Calculated properties

compound, space group, case, functional, remark, result, experimental value
PbMn3, #194, under 2 GPa pressure, EV93, -, density of states within about 0.2 eV of the Fermi energy 0.920 states/eV per atom; spin polarisation near the Fermi level -45.92 %; largest single-site spin moment (m_max) 3.579 μ_B, -
ordered KSn2Se0.5S3.5, #1, (010) plane strained biaxially by +1%, HSE06, -, calculated bandgap energy 2.56 eV, -
PdHfAs, #189, -, LAK, -, density of states within about 0.2 eV of the Fermi energy 0.599 states/eV per atom, -
NiCo2Fe, #119, (001) plane strained biaxially by -1.6%, r²SCAN, -, atomic volume 10.8 Å³/atom, -
full-Heusler FeCo2Ge, -, -, HSEsol, -, magnetization M 1.50 μB per atom, saturation moment per atom 1.385 μB (full-Heusler)
Na8SF6, #148, -, r²SCAN, doubtful, hole effective mass m_h* harmonically averaged over directions 6.629 m0, -
tantalum phosphide (TaP), #187, -, r²SCAN, -, v_t (polycrystal) 3.445 km/s; Debye temperature (elastic) 453.3 K, -
InRu2Y3, #123, -, PBEsol, -, lowest ω_opt(Γ) (< 0 if imaginary) 65.59 cm-1, -
ordered AlAs0.75Sb0.25, #160, under uniaxial strain of +1% in the [0001] direction, LAK, -, average electron effective mass 0.35 m0, -
CoTaSi, #216, constrained to the WCoSi lattice, WC, -, calculated bandgap energy 1.25 eV, -
CrAs2Se6, R3, on the lattice of CrP2Se6, LDA, -, density of states within about 0.2 eV of the Fermi energy 0.654 states/eV per atom; spin polarisation near the Fermi level 52.48 %; largest single-site spin moment (m_max) 2.732 μ_B, -
GaCdGd, #194, -, PBEsol, -, magnetization M 2.47 μB per atom, -
Mn3TiHfGe4, #42, -, r²SCAN, doubtful: it includes the strain energy of another functional's geometry, formation energy from the elements -0.29 eV atom⁻¹, -
Cu2MnB4, #71, -, MACE-MPA-0 (machine-learned potential), doubtful: it relaxed to a cell whose proportions differ from the given one's by over 8%; without LO-TO splitting, highest-frequency Γ mode without LO–TO splitting 677 cm-1, -
ScOBr, Pmmn, -, r²SCAN+D3(BJ), -, lattice parameter a 3.546 Å; b-axis length 3.937 Å; unit-cell edge length c 8.671 Å; ρ_calc 3.865 g/cm³; avg. NN distance r_NN 2.265 Å, "a = 3.551, b = 3.954, c = 8.7 Å (on the paper's own axes)"
Fe2CrCSn, P4/mmm, -2% biaxial strain in the (001) plane, PBEsol, -, lattice parameter a 3.758 Å; unit-cell edge length c 3.910 Å; ρ_calc 8.852 g/cm³; avg. NN distance r_NN 2.050 Å; shortest Cr–neighbor distance in the first coordination shell 1.955 Å; longest Cr–neighbour distance in the first coordination sphere 1.955 Å, -